Computed values

Cs4TlI5 [I4] / r²SCAN+SOC / heat of formation -1.66 eV per atom
Ga4AlP3As2 [R3m] / GFN1-xTB (tight binding) / B_0 65 GPa
sodium fluoride (NaF₃) [R-3m] / GGA-PBEsol (remark: doubtful: two programs disagree under PBEsol) / lowest optical phonon frequency at Γ (imaginary shown as negative) 56.62 cm⁻¹
Mg2PN3 [Cmc21] / HSE06 / calculated band-gap energy 5.12 eV; vs measured: band gap = 5.0 eV (powder, diffuse reflectance)
rubidium tin phosphide (Rb₄SnP₂) [R-3m] / HSE06 / near-Fermi-level density of states (DOS, window half-width ≈ 0.2 eV) 0.878 states/eV per atom / shear modulus (VRH average) 6.14 GPa / E_Hill 15.40 GPa / C11 23.63 GPa / C12 9.62 GPa / C13 5.04 GPa
Rh2Pd3 [I4/mmm] / GGA-PBEsol / B_0 237 GPa
NbReS₃Se [P3m1] / r²SCAN+rVV10 / V/N 19.2 Å³/atom
Pb₂Sn₂Se₂TeS [Cm] / HSE06 / lattice parameter a 14.61 Å / b-axis length 4.330 Å / lattice parameter c 7.479 Å / calculated density 6.894 g/cm^3 / average distance from each atom to its closest neighbor 2.910 Å / cell angle beta (conventional cell) 99.31 °
CuAl3As2Se2 [P-4m2] / LDA / calculated min. direct gap 0.854 eV
lithium silver oxide (LiAgO) [F-43m] / rSCAN / V/N 12.8 Å³/atom
zinc iron nitride (ZnFe₇N₂) [I4/mmm] / PET-OMat-S (machine-learned potential) / shear modulus (VRH average) 55.17 GPa / E_Hill 149.3 GPa / C11 266.9 GPa / C12 135.5 GPa / C13 127.4 GPa / C33 222.0 GPa
strontium iridium arsenide (SrIrAs) [P6₃/mmc] / HSE06 / calculated band-gap energy 0.00 eV
BaMgAg₂ intermetallic [R-3m] / r²SCAN / calculated density 5.469 g/cm^3 / average distance from each atom to its closest neighbor 2.958 Å / lattice parameter a 4.828 Å / lattice parameter c 17.03 Å / avg. NN distance at the Ag site (10 neighbors) 3.163 Å
Cd3Hg2SeTe4 [R3m], -1.6% biaxial strain in the (10-10) plane / HISS / calculated band-gap energy 0.95 eV
cesium magnesium silver selenide (CsMgAgSe₂) [Cmme] / HSE06 / heat of formation -1.10 eV per atom
Ca2MgPd2 [Immm], +2.4% biaxial strain in the (001) plane / HSE06 / V/N 23.7 Å³/atom
ordered Sn₀.₅Ge₀.₅ [Pmma], at 6 GPa / r²SCAN / lattice parameter a 4.172 Å / b-axis length 4.213 Å / lattice parameter c 5.994 Å / calculated density 6.030 g/cm^3 / average distance from each atom to its closest neighbor 2.518 Å / d_min(Sn–first shell) 2.576 Å
silver gallium germanide (AgGa₂Ge) [P4/mmm] / PBEsol+D3(BJ) / near-Fermi-level density of states (DOS, window half-width ≈ 0.2 eV) 0.346 states/eV per atom
InGaSTe [Pm], (001) plane strained biaxially by -1% / GGA-PBEsol / distance from S to its farthest first-shell neighbor 2.564 Å / strain perpendicular to the (001) plane 0.490 %
FeBe₃ intermetallic [P4/mmm], +1.6% uniaxial strain parallel to [110] / r²SCAN (remark: not the ground state) / near-Fermi-level density of states (DOS, window half-width ≈ 0.4 eV) 0.336 states/eV per atom / frequency of the highest optical mode at Γ in the computed cell 613.9 cm⁻¹ / largest atomic spin magnetic moment 1.722 Bohr magnetons / strain-induced change in total energy 1.572 meV/atom / uniaxial tensile stress (negative in compression) 3.658 GPa
Hg₃Zn₃S₄Te₂ [Cm] / r²SCAN+D3(BJ) / V/N 25.2 Å³/atom
Hf₄C₃O [Cmmm] / PET-OMAD-S (machine-learned potential) / B_0 229 GPa
D1a WNi₄ / SevenNet-0 (machine-learned potential) / V/N 11.7 Å³/atom; vs measured: volume = 11.67 Å³/atom (diffraction)
VMnIrNi intermetallic [Pmmm], -2% uniaxial strain parallel to [100] / GGA-PBEsol (remark: doubtful) / net magnetization 0.31 Bohr magnetons per atom